Ta₂N₂SeS [P4mm] | DFT (PBEsol) | mean atomic volume 13 A^3/atom
LiInF₄ [Cmmm] | rev-vdW-DF2 | mean atomic volume 13 A^3/atom [experimental value: LiInF4 (Pbcn): volume 11.54 Å³/atom (diffraction)]
In₂Ga₄Al₆As₃P₉ [P1] | PET-OMAD-S (machine-learned potential) | mean atomic volume 22 A^3/atom
Hf3TiN2 [Amm2] | PET-OMat-S (machine-learned potential) | mean atomic volume 15 A^3/atom
Cs2H4AsPO8 [Pm] | r2SCAN meta-GGA | mean atomic volume 15 A^3/atom
CdO [F-43m] | WC | mean atomic volume 16 A^3/atom [experimental value: CdO (Fm-3m): volume 12.95 Å³/atom (diffraction)]
Al₅InN₂P₄ [Pm] | r2SCAN meta-GGA | mean atomic volume 18 A^3/atom
Ba₃HfO₅ [I4/mcm] | SevenNet-0 (machine-learned potential) | mean atomic volume 19 A^3/atom